DFT results

crystal  symmetry  case  lab value  theory  remark  computed band gap [eV]
C2H6Br5SeTa  Cmc21  +0.8% biaxial strain in the (100) plane  -  HSE06+D3(BJ)  -  2.9
Pd4Ag2Hg  Immm  -  -  PBEsol  -  0.0
Pb2CdSnTe4  P4/mmm  P4mm order with 57% unlike pairs  -  HSE06  -  0.0
SnCdPb2S4  R-3m  -  -  evGW@r2SCAN  -  0.8
W  Im-3m  -  band gap 0 eV (a metal, no gap)  HSE06  -  0.0
zircon-type ZrSiO4  -  +1% biaxial strain in the (110) plane  unstrained ZrSiO4 (body-centred tetragonal, I41/amd): band gap 6.5 eV (approximate experimental value)  PBEsol  -  4.7
Sn8Au2Ag3Co  Pm  -  -  HSE06  -  0.0
In3Ta2  P4/m  -  -  HISS  -  0.0
Pt7Nb  Fm-3m  -  -  r²SCAN  -  0.0
CuGe2Sb3  Cc  at 1 GPa  -  HSE06  -  0.0
Y2SiCrO8  I-4  at 2 GPa  -  r²SCAN  -  0.9
RbCN  R3m  on the lattice of KCN  -  LDA  -  4.5
CoTeO  P4/nmm  -  -  HSE06  -  0.0
Mo5Zr3  Im-3m  -  -  r²SCAN  -  0.0
HgCs2Se2  C2/m  on the lattice of Cs2HgPo2  HgCs2Se2 (Pbam): optical gap 3.0 eV (at an unstated temperature, by diffuse reflectance, on a powder)  MN12-SX  doubtful: a control may not isolate what it is meant to, or may not be quite as described  2.1
Mn2N  Pbcn  no spin  -  optB88-vdW  -  0.0
InMg2NaSe4  I-42m  -  -  TASK  -  3.8
antiperovskite Ba3SnO  Pm-3m  at 4 GPa  -  WC+SOC  -  0.0
Zn3Au2Ni3  P-4m2  -0.75% uniaxial strain along [001]  -  revTPSS  -  0.0
Au3Ni4  I4/mmm  -  -  LDA  -  0.0
GeTe  P6_3/mmc  -  GeTe (R3m): optical gap 0.5 eV  HSE06  -  0.0
LaTeF  P4/nmm  -  -  HSE06  -  1.1
VLaO3  Imma  -  VLaO3 (perovskite, Pnma): optical gap 1.0 eV (approximate value)  r²SCAN  -  0.2
Ti4SnSiC2  P-6m2  +1% uniaxial strain along [11-20]  -  PBEsol  -  0.0
Ca3Tl4Al2  C2/m  -  -  MS-PBEl  -  0.0
GeSb2Se4  I-4m2  -  -  HSE06  -  0.0
CoRu5Ta2  P4/mmm  +1.5% biaxial strain in the (100) plane  -  PBEsol  -  0.0
Ba2Si3O8  P2_1  +1.5% biaxial strain in the (001) plane  -  HSEsol+SOC  -  6.1
InAg2AsSe4  I-4  -  -  PBE0  -  2.0
Pb4Sr2O4BrCl3  P1  -  -  rev-vdW-DF2  -  2.4
C2H4N2S2  P2_1/c  -  -  evGW@r2SCAN  -  4.6
HfCaS3  R-3  -  -  HSE06  -  3.2